compound & space group & system & experimental value & theory & result \\
\hline
AgF$_2$K & P6$_3$/mmc & - & - & DFT-HSE06 & calculated lowest direct bandgap 4.09 eV; calculated band gap including spin-orbit coupling 3.47 eV \\
RhSr & I4$_1$/amd & - & - & DFT-r2SCAN & rigidity modulus 22 GPa; E 58 GPa \\
Cs2TiTeS2 & C2/m & - & - & DFT-r2SCAN & crystal density 3.54 g/cm^3; E$_{coh}$ 3.84 eV atom⁻¹ \\
CaGe$_3$O$_9$Th & R$\bar{3}$ & - & - & DFT-r2SCAN & formation energy from the elements -2.5 eV atom⁻¹ \\
CoGa$_3$ & P4$_2$/mnm & - & formation enthalpy -117.6 kJ/mol (powder, 298 K, direct synthesis calorimetry) & DFT-r2SCAN & formation energy from the elements -0.2 eV atom⁻¹ \\
BaN$_9$W$_6$ & P$\bar{6}$2m & - & - & DFT-r2SCAN & bulk modulus B$_0$ 182 GPa \\
Ta5Si8 & I4/mcm & - & - & DFT-r2SCAN & cell volume per atom 15 A^3/atom \\
AlCoMo$_4$Ti$_2$ & R$\bar{3}$m & (11$\bar{2}$6) surface plane & - & DFT-r2SCAN & electron work function 3.8 eV \\